First-principles data

Calculations on SnHf2SiO8 in P-1, No. 2 with DFT-PBEsol yield a hole effective mass mh* harmonically averaged over directions of 2.041 m₀ and an energy relative to the composition-weighted average of SnSi3O8 and SnHf3O8 in their C2/m forms of 58.94 meV/atom.

Calculations on the (11-20) surface of CuYOS in R3m (9.5 Å film) with SevenNet-0 (machine-learned potential) yield a surface energy per unit area of 0.7 J/m^2.

Calculations on a 2D form of Hf2S2SeTe in Pm, No. 6 (1-layer-thick film) with PBE+D3(BJ) yield a mean nearest-neighbour distance of 2.618 Å, a vertical height h between the lowest and highest atoms of 3.299 Å, a lattice constant a of 3.710 Å and a b of 6.435 Å.

Calculations on Sr3Zr2SnO9 in Cmmm, No. 65 with DFT-PBE yield an effective mass of electrons of 0.46 m₀.

With PBE+D3(BJ), we obtain for the (11-20) surface of MgZn2O3 in P3m1, No. 156 (6.5 Å thick film) an electron affinity (EA) of 3.9 eV.

Calculations on the (100) surface of ThPd2Si2 in I4/mmm, No. 139 (10.4 Å thick film) with DFT (LDA) yield a work function of 4.3 eV.

Calculations on a sheet of Ga2TeSe with DFT (LDA) (remark: doubtful) yield an electron affinity (EA) of 4.3 eV.

In experiments on PbS (Fm-3m), the ionisation energy is 5 eV (photoemission threshold). Calculations on the (001) surface of galena (PbS) in Fm-3m (6.0 Å film) with DFT (r2SCAN) yield an ionisation energy of 4.7 eV.

Calculations on Bi substituting for Te in rock-salt BaTe in Fm-3m (1 in 16) with revPBE yield a M_tot per cell of 1 μ_B and a maximum local spin moment of 0.546 μ_B.

With DFT-PBEsol, we obtain for the (010) surface of Ta2NbN3 in Amm2, No. 38 (7.3 Å thick film) a work function of 4.4 eV.

With DFT-PBE, we obtain for the (11-20) surface of ZrNbCN in P3m1, No. 156 (9.4 Å thick film) a N(E) within ~0.2 eV of EF of 0.489 states/eV per atom.

With PET-OMat-S (machine-learned potential), we obtain for a Sb_Ge center (site 2 of 2) in Ge5SiN8 in I-4, No. 82 (1 out of 10) a substitutional energy of 2.9 eV.

As measured, the (10-10) surface of ZnO (P63mc) has an ionisation energy of 7.82 eV ((10-10) face). With DFT-PBEsol, we obtain for the (10-10) surface of wurtzite ZnO in P63mc, No. 186 (5.6 Å thick film) an ionisation energy of 5.9 eV.

Calculations on the (0001) surface of ilmenite-type MgGeO3 in R-3, No. 148 (9.2 Å thick film) with DFT-PBEsol yield an electron affinity (EA) of 2.0 eV.

With DFT-PBEsol, we obtain for Sr2ZrSnO6 in P4/mmm, No. 123 an orientationally averaged electronic relative permittivity εr,∞ of 4.357, a direction-averaged n(0) of 2.087 and a signed birefringence (nε − nω) of -0.003.

Calculations on the (110) surface of In2Si2O7 in C2/m (10.4 Å film) with PBE+D3(BJ) yield an ionisation energy of 7.4 eV.

Calculations on the (11-20) surface of Ga2Al3Sb5 in Cm, No. 8 (4.3 Å thick film) with DFT (r2SCAN) yield an ionisation energy of 5.2 eV.

With DFT-PBEsol, we obtain for Hf3WC4 in P4/mmm, No. 123 a cell volume per atom of 12 Å³/atom.

Calculations on the (001) surface of Ni3Sn2Sb2 in C2/m (15.4 Å film) with DFT-PBEsol yield a N(E) within ~0.2 eV of EF of 0.510 states/eV per atom.

With DFT-PBE, we obtain for the (110) surface of ZrTi2N2O in I4mm, No. 107 (4.4 Å thick film) a N(E) within ~0.2 eV of EF of 0.586 states/eV per atom.

Calculations on C substituting for N (next to 3 In and 3 Sc) in Sc3InN4 in R-3m (1 in 16) with DFT-PBEsol yield a lattice constant a of 3.209 Å, a unit-cell edge length c of 31.10 Å, a ⟨dNN⟩ (dopant site, 6-fold coordination) of 2.264 Å and a volumetric strain based on volume per atom of 0.679 %.

With DFT-PBEsol, we obtain for the (100) surface of löllingite (FeAs2) (13.1 Å thick film) (remark: doubtful) a mean nearest-neighbour distance of 2.300 Å, a height difference between the highest and lowest nuclei in the film of 12.44 Å and a minimum nearest-neighbour distance of 2.245 Å.

In the lab, WS2 (R3m) shows an optical gap of 2.07 eV (3R). With PBE+D3(BJ), we obtain for rhombohedral WS2 a calculated band-gap energy of 0.9 eV.

Calculations on the (10-10) surface of LuF3 in P-3m1, No. 164 (10.1 Å thick film) with DFT-PBE yield a mean nearest-neighbour distance of 2.189 Å, a height difference between the highest and lowest nuclei in the film of 8.931 Å and a minimum nearest-neighbour distance of 2.126 Å.

With hybrid DFT (HSE06), we obtain for SnGe3S7Se in P3m1, No. 156 a calculated band-gap energy of 0.7 eV.

Calculations on a neutral V_P center in Al4PAs3 in Pmm2, No. 25 (cell size N_atoms = 32) with DFT (LDA) (remark: doubtful: the moment doesn't fit the electron count, so bands are partly filled on this k-mesh) yield a M_tot per cell of 0.697 μ_B and a maximum local spin moment of 0.177 μ_B.

Calculations on a (110) film of TlAs (about 9 Å thick, with Bi for the outermost As) with r²SCAN+D3(BJ) yield a work function of 4.1 eV.

With DFT-PBEsol, we obtain for a neutral V_Cd center in CdZnSeTe in P3m1, No. 156 (36-atom supercell, elemental reference states) an energy of formation of 2.7 eV.

Calculations on the (001) surface of Hf2ZrC3 in Immm, No. 71 (4.9 Å thick film) with DFT (r2SCAN) yield a work function of 3.6 eV.

With DFT-PBEsol, we obtain for Sn4S5TeSe2 in Cm a cell volume per atom of 25 Å³/atom.

Calculations on GeSiO4 in P21, No. 4 with MACE-MPA-0 (machine-learned potential) yield a cell volume per atom of 16 Å³/atom.

Calculations on a neutral V_N center (site 2 of 2) in BN in P-6m2, No. 187 (B-rich chemical potentials, 36 atoms per supercell, biaxial ε∥ = -3% in (0001)) with rev-vdW-DF2 yield an energy of formation of 4.3 eV.